{"formula": "K₂MnCl₄Br₂", "sg": "I4/mmm", "case": "+1.2% strain applied along the [001] axis", "xc": "WC", "maximum site-projected spin moment [μB]": 2.936}
{"formula": "La₂STeH₂", "sg": "P-3m1", "case": "+3% strain applied along the [1-100] axis", "xc": "HSE", "avg. transverse strain εT [%]": -0.651}
{"formula": "NbNiMo₄", "sg": "Cmmm", "xc": "SevenNet-0 (machine-learned potential)", "bulk modulus [GPa]": 206}
{"formula": "CsMnFeCl₆", "sg": "P312", "xc": "r²SCAN", "remark": "not the ground state", "maximum site-projected spin moment [μB]": 4.567}
{"formula": "NbMnAl", "sg": "P6₃/mmc", "xc": "PBEsol+DMFT", "maximum PM-phase persistent d-shell moment [μB]": 2.075, "largest instantaneous d-shell magnetic moment [μB]": 2.711}
{"formula": "Fe₂Te", "sg": "C2/m", "xc": "GGA-PBEsol", "net magnetization [μB per atom]": 1.49}
{"formula": "Co₇Ag", "sg": "Fmm2", "xc": "PBEsol+DMFT", "maximum PM-phase persistent d-shell moment [μB]": 0.922, "largest instantaneous d-shell magnetic moment [μB]": 1.646, "quasi-particle mass in units of the bare band mass": 2.477}
{"formula": "La₃Au₃Bi₂AsH₃", "sg": "R3", "xc": "SCAN", "remark": "doubtful", "effective mass of electrons [m₀]": 0.70}
{"formula": "Li₂CuSbS₄", "sg": "Pc", "xc": "HSE", "calculated band gap Eg [eV]": 2.15}
{"formula": "CdSb2S4", "sg": "R-3m", "xc": "PET-MAD-S 1.6+D3(BJ) (machine-learned potential)", "elastic tensor component C44 [GPa]": 21.30, "Voigt-Reuss-Hill Poisson ratio ν_VRH": 0.299}
{"formula": "SrRu2GeAs", "sg": "Cm", "xc": "LDA", "calculated band gap Eg [eV]": 0.00}
{"formula": "Ba3NbFe2S9", "sg": "P-3m1", "xc": "HSE", "remark": "doubtful: it includes the strain energy of another functional's geometry", "heat of formation [eV per atom]": -1.25}
{"formula": "Pd3Zn", "sg": "Cmmm", "xc": "HSE", "calculated band gap Eg [eV]": 0.00}
{"formula": "Fe6Cu3PdNi2", "sg": "P4/mmm", "xc": "GGA-PBEsol", "calculated band gap Eg [eV]": 0.00}
{"formula": "Zn₃Al₃Si₂TaO₁₄", "sg": "P321", "xc": "r2SCAN+rVV10", "calculated band gap Eg [eV]": 3.93}
{"formula": "Bi2CuAgO4", "sg": "P-6m2", "case": "on the lattice of Y2CuAgO4", "xc": "EV93", "effective mass of electrons [m₀]": 0.43}
{"formula": "In₉GaPb₂", "sg": "P4/mmm", "case": "+0.5% (010) biaxial strain", "xc": "BEEF-vdW", "DOS within ~0.4 eV of EF [states/eV per atom]": 0.503, "strain-induced change in total energy [meV per atom]": 0.331, "average in-plane stress (tensile positive) [GPa]": 0.327}
{"formula": "NbSiC₂", "sg": "P3m1", "xc": "WC", "DOS within ~0.4 eV of EF [states/eV per atom]": 0.350}
{"formula": "MoO2", "sg": "Pa-3", "case": "on the lattice of RuO2", "xc": "GGA-PBEsol", "net magnetization [μB per atom]": 0.38}
{"formula": "MnFeCo2Pd6", "sg": "P21/m", "case": "on the lattice of MnFeCo2Ni6", "xc": "HSE", "calculated band gap Eg [eV]": 0.00}
{"formula": "C₄H₅BrN₂O", "sg": "P-1", "xc": "HSE06+D3(BJ)", "calculated band gap Eg [eV]": 5.12}
{"formula": "MnTe2", "sg": "Fd-3m", "xc": "r2SCAN+rVV10", "cell volume per atom [Å^3/atom]": 27.1, "experiment": "MnTe2 (Pa-3): volume = 27.89 Å³/atom (diffraction)"}
{"formula": "Ba2PtO2F2", "sg": "I4/mmm", "xc": "SevenNet-l3i5 (machine-learned potential)", "elastic tensor component C44 [GPa]": 31.05, "Voigt-Reuss-Hill Poisson ratio ν_VRH": 0.316, "speed of sound (longitudinal, polycrystalline) [km s⁻¹]": 4.288, "transverse elastic wave velocity in the polycrystal [km s⁻¹]": 2.225, "elastic Debye temperature θD [K]": 282.2}
{"formula": "NaAu₃MnTe₄", "sg": "P-43m", "xc": "r2SCAN+SOC", "remark": "doubtful", "DOS within ~0.2 eV of EF [states/eV per atom]": 0.469}